First-principles data

CsIBr2 (R-3m) was studied in AM05, where its directionally averaged hole effective mass (harmonic mean) equals 1.303 m0, its arithmetic mean of the Voigt and Reuss shear moduli equals 5.28 GPa, its Young's modulus (Voigt–Reuss–Hill average) equals 13.75 GPa, its C11 equals 22.33 GPa and its C12 equals 9.52 GPa. MgSnSeO6 (P312, trigonal) was studied in r2SCAN meta-GGA, where its V/N equals 11.0 Å³ per atom. Within r2SCAN meta-GGA, Pt4Pd3In (I4/mmm) (on the lattice of Pt4Pd3Al) (remark: without LO-TO splitting) is found to have a highest Γ-point phonon frequency of 228 cm^-1. In the lab, Ti2Co (Fd-3m) shows a volume of 12.70 Å³/atom (diffraction). Ti2Co (I4/mcm, tetragonal) was studied in r²SCAN+SOC, where its V/N equals 14.7 Å³ per atom. Sc2PtAg (P4/mmm, tetragonal) was studied in HSE06 hybrid DFT, where its V/N equals 19.0 Å³ per atom. TaAlCu4 (F-43m, cubic) was studied in HSE06 hybrid DFT, where its ΔE_f equals 0.13 eV/atom. Within r²SCAN+rVV10, NbRh2Al3 (P4/mmm, tetragonal) is found to have a density of states within about 0.4 eV of the Fermi energy of 0.351 states/eV per atom. Zr4AgCu (I422, tetragonal) was studied in EAM (force field), where its V/N equals 20.0 Å³ per atom. Measurements on Ta2O5 (phase not stated) find a band gap of 3.9 eV. Ta2O5 (Cmmm) was studied in HSE06 hybrid DFT, where its calculated energy band gap equals 3.68 eV. Within GGA-PBEsol, C15 ZrCr2 (Fd-3m) (remark: without LO-TO splitting) is found to have a highest Γ-point phonon frequency of 349 cm^-1. Within HSE06 hybrid DFT, BaTcN3 (Cmcm, orthorhombic) is found to have a V/N of 16.1 Å³ per atom. Within GGA-PBEsol, NbWIr6 (P-6m2, hexagonal) is found to have a ΔE_f of -0.50 eV/atom. ordered Bi2AsTe0.5Se1.5 (Cm, monoclinic) was studied in BEEF-vdW, where its ΔE_f equals -0.20 eV/atom. Hf2SnS4Se2 (Cm, monoclinic) was studied in HSE06+D3(BJ), where its calculated energy band gap equals 0.87 eV. Within MEAM (force field), MnCo (Pm-3m) (+3.6% biaxial strain in the (110) plane) is found to have a minimum optical phonon frequency ω_min at the Γ point (imaginary modes negative) of 182.6 cm^-1. Ga7P2AsSb4 (R3m, rhombohedral) was studied in PET-OMAD-S (machine-learned potential) (remark: without LO-TO splitting), where its highest Γ-point phonon frequency equals 341 cm^-1. Sc2C (I41/amd) (on the lattice of Sc2O) was studied in r2SCAN meta-GGA (remark: doubtful), where its electron-phonon resistivity at 300 K equals 70.2 micro-ohm cm. Within GGA-PBEsol, In4N3As (Pmm2) is found to have a V/N of 18.0 Å³ per atom. Within HSE06+D3(BJ), NbOClBr2 (C2, monoclinic) is found to have a bulk elastic modulus of 19 GPa. Within SevenNet-0 (machine-learned potential), NaTiFeBiO6 (R3, rhombohedral) is found to have a V/N of 12.2 Å³ per atom. MgBiSbF12 (P1, triclinic) was studied in DFT-LDA, where its V/N equals 12.1 Å³ per atom. RbNbS2 (P-6m2, hexagonal) was studied in GGA-PBEsol, where its Debye temperature (elastic) equals 376.5 K. Within WC, LiZrIrGe (F-43m, cubic) is found to have a V/N of 15.1 Å³ per atom. Within GGA-PBEsol, Pb2ClF5 (I4mm, tetragonal) (remark: doubtful: the cell and its end members may not have kept one structure) is found to have a mixing enthalpy with respect to Fm-3m PbF3 and Fm-3m PbCl3 of -1.455 meV/atom. LuH2Se2Cl (P2_1/m, monoclinic) was studied in r2SCAN meta-GGA, where its minimum optical phonon frequency ω_min at the Γ point (imaginary modes negative) equals 52.96 cm^-1. Ba2SiSe4 (P2_1/m, monoclinic) was studied in r2SCAN meta-GGA, where its ΔE_f equals -1.71 eV/atom. CaAlSi (P4/nmm) was studied in N12, where its density of states within about 0.2 eV of the Fermi energy equals 0.612 states/eV per atom, its arithmetic mean of the Voigt and Reuss shear moduli equals 41.06 GPa, its Young's modulus (Voigt–Reuss–Hill average) equals 100.8 GPa, its C11 equals 106.5 GPa, its C12 equals 40.03 GPa and its C13 equals 38.47 GPa. Within HSE06+D3(BJ), WVS3Se (P3m1, trigonal) (ε_biax = +1.5% in the (0001) plane) is found to have a density of states within about 0.2 eV of the Fermi energy of 0.066 states/eV per atom, a spin polarisation in the vicinity of the Fermi level of 55.41 %, a maximum atom-resolved spin moment of 1.107 Bohr magnetons, a strain energy per atom of 5.120 meV/atom and a mean in-plane normal stress in the tension-positive convention of 3.409 GPa. Within PET-OMAD-S (machine-learned potential), RuAl2 (I4/mmm, tetragonal) is found to have a V/N of 13.7 Å³ per atom. Within HSE06 hybrid DFT, L21 VNi2Sn is found to have a magnetization M of 0.60 μB/atom. BaLuO6Br (P312, trigonal) was studied in MACE-MPA-0 (machine-learned potential), where its arithmetic mean of the Voigt and Reuss shear moduli equals 24.22 GPa, its Young's modulus (Voigt–Reuss–Hill average) equals 64.95 GPa, its C11 equals 136.1 GPa, its C12 equals 81.72 GPa, its C13 equals 34.79 GPa and its C33 equals 80.92 GPa. Ta2W3Ru4 (P-3m1, trigonal) was studied in AM05, where its V/N equals 15.1 Å³ per atom.